First-principles data

## double perovskite Ba2ScNbO6, compare: mixture
PBE results
V_atom (PBE): 14.23 Å³ per atom
GGA-PBE formation energy E_form: -3.118 eV/atom

## AlF3 (space group Cmmm), compare: structure
PBE results
V_atom (PBE): 12.96 Å³ per atom
GGA-PBE formation energy E_form: -3.490 eV/atom
experiment: AlF3 (R-3c): volume 10.90 Å³/atom (diffraction), formation enthalpy -1510.4 kJ/mol (single crystal, 298.15 K, fluorine combustion calorimetry)

## Li2PtS2 (space group Immm), compare: mixture
PBE results
V_atom (PBE): 18.49 Å³ per atom
GGA-PBE formation energy E_form: -0.894 eV/atom

## YIr2Si2 (space group P4/nmm), compare: structure
PBE results
V_atom (PBE): 16.82 Å³ per atom
GGA-PBE formation energy E_form: -1.060 eV/atom
experiment: volume 16.12 Å³/atom (293 K, diffraction)

## cubic CaHfF6, compare: unasked
PBE results
V_atom (PBE): 19.81 Å³ per atom
GGA-PBE formation energy E_form: -3.871 eV/atom

## Pb2Th3O8 (space group I4/mmm), compare: mixture
PBE results
V_atom (PBE): 17.29 Å³ per atom
GGA-PBE formation energy E_form: -3.002 eV/atom

## Ba3SrCuO5 (space group Cmcm), compare: mixture
PBE results
V_atom (PBE): 19.00 Å³ per atom
GGA-PBE formation energy E_form: -2.189 eV/atom
largest local magnetic moment in PBE: 0.00 μB

## Y3Ag3Sn2Se8 (space group R-3m), compare: mixture
PBE results
V_atom (PBE): 25.33 Å³ per atom
GGA-PBE formation energy E_form: -0.987 eV/atom

## LiCaBO3 (space group P6_3/m), compare: elements
PBE results
V_atom (PBE): 11.69 Å³ per atom
GGA-PBE formation energy E_form: -2.644 eV/atom
experiment: LiCaBO3 (Pbca): volume 10.30 Å³/atom (diffraction)

## ordered WTe1.5Se0.5 (space group R3m), compare: mixture
PBE results
V_atom (PBE): 28.13 Å³ per atom
GGA-PBE formation energy E_form: -0.183 eV/atom

## Mn5Si3-type Zr5Si3 (space group P6_3/mcm), compare: mixture
PBE results
V_atom (PBE): 19.32 Å³ per atom
GGA-PBE formation energy E_form: -0.833 eV/atom
experiment: volume 18.71 Å³/atom (diffraction), formation enthalpy -614.2 kJ/mol (hexagonal)

## TaFeAs (space group Pnma), compare: mixture
PBE results
V_atom (PBE): 13.97 Å³ per atom
GGA-PBE formation energy E_form: -0.390 eV/atom
largest local magnetic moment in PBE: 0.00 μB

## CsTcH8 (space group Cc), compare: mixture
PBE results
V_atom (PBE): 11.92 Å³ per atom
GGA-PBE formation energy E_form: -0.084 eV/atom

## Cu3AsS4 (space group I-42m), compare: mixture
PBE results
V_atom (PBE): 18.76 Å³ per atom
GGA-PBE formation energy E_form: -0.211 eV/atom
experiment: Cu3AsS4 (Pmn21): volume 18.37 Å³/atom (diffraction); Cu3AsS4 (enargite, Pmn21): formation enthalpy -179 kJ/mol (298.15 K)

## YFeI (space group P6_3/mmc), compare: elements
PBE results
V_atom (PBE): 28.98 Å³ per atom
GGA-PBE formation energy E_form: -0.723 eV/atom
largest local magnetic moment in PBE: 1.43 μB

## Sr2LuSbO6 (space group Fm-3m), compare: structure
PBE results
V_atom (PBE): 14.37 Å³ per atom
GGA-PBE formation energy E_form: -2.609 eV/atom